First-principles data

A sheet of Sn2SeTe (+1% biaxial strain in its plane) was studied in HSE12s, where its average electron effective mass equals 0.16 m0.
rhombohedral Y4Ba3O9 (R3, No. 146) (+1.2% biaxial strain in the (0001) plane) was studied in PBEsol, where its total energy per atom referenced to zero strain equals 3.294 meV/atom and its mean biaxial stress (tension positive) equals 2.813 GPa.
Within MACE-MPA-0 (machine-learned potential), BaSr3Pt4Te4 (C2/m) (-0.5% uniaxial strain along [010]) is found to have a V/N of 27.6 Å³ per atom.
Within r²SCAN, trigonal Ni12Hf2Si7 (P-3, No. 147) is found to have a lattice constant a of 9.148 angstrom, a lattice parameter c of 3.512 angstrom, a calculated density of 8.206 g cm⁻³ and a mean nearest-neighbour (NN) spacing of 2.307 angstrom.
Within PBEsol, Sr2ZrSnO6 (Pmm2) (remark: doubtful) is found to have a harmonic mean of the directional hole effective masses of 1.356 m0.
β-GaS (+1.5% uniaxial strain along [11-20]) was studied in HSE06+D3, where its lattice parameter c equals 15.76 angstrom, its calculated density equals 3.812 g cm⁻³, its mean nearest-neighbour (NN) spacing equals 2.326 angstrom, its minimum distance from S to its nearest neighbors equals 2.326 angstrom, its first-shell S bond distance (max.) equals 2.337 angstrom and its mean ε_trans equals -0.301 %. In experiments on unstrained GaS (GaS type, P63/mmc), c = 15.492 Å. In experiments on unstrained GaS (hexagonal (lamellar), P63/mmc), the density is 3.86 g/cm³.
Within PET-MAD-S 1.6 (machine-learned potential), PtBiSe (Pmn21) is found to have a compression modulus of 90 GPa.
orthorhombic TiCdN2 (Pna21, No. 33) (on the lattice of ZnTiN2) was studied in SG4, where its average electron effective mass equals 1.52 m0.
Within PBEsol, tetragonal PtFeHf2Sb2 (I-42d, No. 122) (+1.2% biaxial strain in the (001) plane) is found to have a V/N of 19.8 Å³ per atom.
hexagonal MoC (P63/mmc, No. 194) was studied in r²SCAN, where its mean density of states in a window of roughly ±0.2 eV centred on E_F equals 0.322 states/eV per atom, its average Fermi velocity equals 3.704 10⁵ m/s, its polycrystalline shear modulus in the Voigt-Reuss-Hill approximation equals 93.22 GPa, its isotropic Young's modulus in the Voigt–Reuss–Hill (VRH) scheme equals 252.3 GPa, its energy relative to the WC-type phase equals 165.0 meV/atom and its VRH Poisson's ratio equals 0.353. As measured, MoC (hexagonal) has a Poisson's ratio of 0.204.
LaAu4Sn3 (P4/mmm) was studied in PBEsol, where its V/N equals 23.2 Å³ per atom.
orthorhombic Co2TiZr2Si3 (Cmc21, No. 36) (+2% biaxial strain in the (001) plane, other dimensions held) was studied in r2SCAN+SOC, where its mean density of states in a window of roughly ±0.4 eV centred on E_F equals 0.754 states/eV per atom.
Within Stillinger-Weber (force field), HgCd4Te5 (R3m) (remark: without LO-TO splitting) is found to have a highest phonon wavenumber at q = 0 (without LO–TO splitting) of 203 1/cm.
trigonal Sn3ZrSe8 (P-3m1, No. 164) was studied in v2-sregTM, where its average electron effective mass equals 0.46 m0.
Within r²SCAN, orthorhombic Ag3Cu3Ti2 (Pmm2, No. 25) is found to have a first-shell Ti bond distance (max.) of 2.852 angstrom.
trigonal W3TiCN3 (P3m1, No. 156) was studied in rSCAN, where its mean density of states in a window of roughly ±0.2 eV centred on E_F equals 0.418 states/eV per atom.
Within PBEsol, monoclinic CuFeBa2O4 (C2/m, No. 12) (at 4.5 GPa) (remark: doubtful) is found to have a harmonic mean of the directional hole effective masses of 1.638 m0.
Within BEEF-vdW, hexagonal Ta2Sr3O3S4 (P63, No. 173) (on the lattice of Ba3Ta2O3S4) is found to have a mean density of states in a window of roughly ±0.4 eV centred on E_F of 0.289 states/eV per atom.
Within HSE06, hexagonal close-packed Al (-0.8% uniaxial strain along [0001]) is found to have a mean density of states in a window of roughly ±0.2 eV centred on E_F of 0.363 states/eV per atom and an average Fermi velocity of 16.96 10⁵ m/s.
Within r²SCAN, orthorhombic FeLuSi (Cmcm, No. 63) (remark: doubtful: it relaxed to a cell whose proportions differ from the given one's by over 8%) is found to have a magnetic moment of 0.54 μB per atom.
Within HSE06, hexagonal NbLiO2 (P63/mmc, No. 194) (+3% uniaxial strain along [1-100], other dimensions held) is found to have an average electron effective mass of 1.20 m0.
Within r²SCAN, wurtzite HgS is found to have a V/N of 26.2 Å³ per atom. Experimentally, HgS (F-43m) has a volume of 25.05 Å³/atom (diffraction).
Within mBEEF, monoclinic C14H24N2NiO15P4 (C2/c, No. 15) (at 2 GPa) is found to have a magnetic moment of 0.03 μB per atom.
orthorhombic CuCo2Ca2O5 (Amm2, No. 38) (+1% biaxial strain in the (001) plane) was studied in r²SCAN (remark: doubtful), where its mean density of states in a window of roughly ±0.2 eV centred on E_F equals 0.246 states/eV per atom and its degree of spin polarisation around E_F equals -50.00 %.
Within evGW@r2SCAN, Sr3WS6 (C2/m) is found to have a calculated VBM–CBM gap of 1.50 eV.
Within LDA, rhombohedral FeBiO3 (R3c, No. 161) (+2.25% shear strain between [1-100] and [0001]) is found to have a maximum local spin moment of 3.832 Bohr magnetons. As measured, unstrained FeBiO3 (R3c) has an ordered moment of 3.75 μB (for Fe).
orthorhombic Ni2Fe2Mn3 (Imm2, No. 44) (at 20 GPa) was studied in PBEsol (remark: doubtful), where its lattice constant a equals 2.352 angstrom, its b equals 3.453 angstrom, its lattice parameter c equals 16.63 angstrom, its calculated density equals 9.689 g cm⁻³, its mean nearest-neighbour (NN) spacing equals 2.351 angstrom and its minimum distance from Ni to its nearest neighbors equals 2.350 angstrom.
Within MS0, triclinic C9H8BrNO2 (P-1, No. 2) (at 8 GPa) is found to have a calculated VBM–CBM gap of 1.60 eV.
triclinic Hf4CN2 (P1, No. 1) was studied in PBEsol, where its V/N equals 13.3 Å³ per atom.
Within PBEsol, Ba2HFBr2 (P-4m2) is found to have a V/N of 24.3 Å³ per atom.
Within LDA, tetragonal Cu5Pt (P4/mmm, No. 123) is found to have a mean density of states in a window of roughly ±0.2 eV centred on E_F of 0.350 states/eV per atom.
Within r²SCAN, tetragonal NiCuZr4 (I422, No. 97) is found to have a calculated density of 7.236 g cm⁻³, a mean nearest-neighbour (NN) spacing of 2.719 angstrom, a lattice constant a of 6.575 angstrom, a lattice parameter c of 5.172 angstrom and a ⟨d⟩ from the Cu site to its 10 NNs of 2.746 angstrom.